DFT results

K3BrI2 [P4/mmm] was studied in PET-OMAD-S (machine-learned potential), where its lowest optical phonon at the zone centre (negative if imaginary) equals 24.75 cm⁻¹.
Within PBE, rhombohedral NiPdSi4 [R-3m, no. 166] (2.5 GPa) is found to have a density of states within about 0.2 eV of the Fermi level of 0.340 states/eV per atom.
Within SCAN, orthorhombic ordered NiGe0.5Si0.5 [Pmn2_1, no. 31] is found to have a density of states within about 0.2 eV of the Fermi level of 0.244 states/eV per atom.
cubic Ca2Si [Fm-3m, no. 225] was studied in PBE, where its volume equals 30.8 Å³ per atom.
An isolated sheet of WS2 was studied in HSE06@PBE, where its calculated band gap equals 2.56 eV.
Within LDA, Co [Fm-3m] is found to have a volume of 10.1 Å³ per atom. Experiment gives it a volume of 11.13 Å³/atom (291 K, diffraction).
Within PBE, orthorhombic Fe4LuGe2 [Pnnm, no. 58] is found to have a largest spin moment on one atom of 2.190 μB. As measured, it has an ordered moment of 0.44 μB (orthorhombic low-temperature phase, powder, for Fe, neutron diffraction).
Within PBE+D3(BJ), monoclinic ordered Hf0.5Zr0.5Cl4 [P2, no. 3] (remark: doubtful) is found to have a hole mass (harmonic mean over directions) of 2.034 m_e.
tetragonal SnPb [I-4m2, no. 119] was studied in PET-MAD-S 1.6 (machine-learned potential), where its energy of formation equals 0.13 eV per atom.
Within PBEsol, hexagonal NbTa2N3 [P-6, no. 174] (under biaxial strain of +0.5% in the (0001) plane) is found to have a volume of 11.3 Å³ per atom.
Within PBE+D3(BJ), Re2S3Se [P3m1] is found to have a density of states within about 0.2 eV of the Fermi level of 0.760 states/eV per atom.
monoclinic CuAu2Co [C2/m, no. 12] (3 GPa) was studied in r2SCAN, where its calculated band gap equals 0.00 eV.